When InGa2AlO6 in Cm (+2% biaxial strain in the (010) plane, other dimensions held) is calculated with DFT-PBE, the computed minimum direct band gap is 1.914 eV. When anatase hafnia ((001)-plane biaxial strain: +1%) is calculated with HSE06@PBE, the computed minimum direct band gap is 6.458 eV. Measurements on unstrained HfO2 (monoclinic, P21/c) find a smallest direct gap of 5.61 eV (powder, 300 K, diffuse reflectance). We ran HSE06@PBE on InAlPAs in #156 (uniaxially strained by +3% along [11-20]) and found that its computed minimum direct band gap is 1.155 eV. When a two-dimensional structure of SnSSe is calculated with DFT-PBE, the computed minimum direct band gap is 0.949 eV.